Crystal & Space group & System & Theory & Remark & Result & observed \\
\hline
Y3ReC3 & Cmcm & - & r2SCAN meta-GGA & - & volume per atom 16.8 Å^3/atom & - \\
SnHgAg2Te3S & Cm, monoclinic & - & r²SCAN+rVV10 & - & rms vibrational amplitude of silver along a single axis at T = 0 K 0.057 Å; rms vibrational amplitude of mercury along a single axis at T = 0 K 0.049 Å; rms vibrational amplitude of tin along a single axis at T = 0 K 0.042 Å; rms vibrational amplitude of tellurium along a single axis at T = 0 K 0.044 Å; rms vibrational amplitude of sulfur along a single axis at T = 0 K 0.056 Å & - \\
Hg$_{2}$GeO$_{4}$ & Fddd, orthorhombic & antisite Ge on the Hg sublattice & r²SCAN+rVV10 with HSE06 band edges & further charges may be stable & E(+/0) - E$_{VBM}$ 2.24 eV & - \\
Cu3Si & Pmmn & neutral Si vacancy, Si-rich & r2SCAN meta-GGA & ends as Cu on Si's site, 4.5 Å from a vacancy of Cu & variation of the total magnetic moment 0.0 Bohr magnetons & - \\
Cu$_{2}$MgSiSeS$_{3}$ & Cm, monoclinic & - & r2SCAN meta-GGA & - & rms displacement u$_{rms}$ of S along [100] at T = 298 K 0.095 Å; square root of the b-axis mean-square displacement of S at 298 K 0.094 Å; rms displacement of S along c at 298 K 0.091 Å & - \\
skutterudite iridium triantimonide & - & 193Ir Mössbauer resonance & r2SCAN meta-GGA & - & quadrupolar splitting for Ir -0.56 mm/s; iridium electric field gradient (V$_{zz}$) -3.64 ×10²¹ V/m²; EFG asymmetry parameter η at the Ir site 0.00 & - \\
antifluorite Mg2Sn & Fm-3m & - & MS2 & - & aggregate shear modulus 30.8 GPa; polycrystalline Young's modulus E 75.2 GPa; isotropic Poisson ratio ν 0.221; elastic stiffness constant C$_{11}$ 79.0 GPa; elastic stiffness constant C$_{12}$ 27.9 GPa; elastic stiffness constant C$_{13}$ 27.9 GPa & shear modulus 34.2 GPa (single crystal, isotropic average of measured single-crystal elastic constants), C11 82.4 GPa (300 K), C12 20.8 GPa (300 K) \\
Fe$_{3}$Ni$_{2}$Ir & Cmmm, orthorhombic & 193Ir Mössbauer resonance & r2SCAN meta-GGA & - & quadrupolar splitting for Ir 1.00 mm/s; iridium electric field gradient (V$_{zz}$) 6.40 ×10²¹ V/m²; EFG asymmetry parameter η at the Ir site 0.24 & - \\